ordered W0.5Mo0.5S2 (P-6m2, #187) was studied in GW (G0W0 from PBE), where its calculated energy gap equals 1.28 eV. Experiment gives W0.5Mo0.5S2 (alloy, P63/mmc) a band gap of 1.4 eV (photoluminescence at ambient conditions).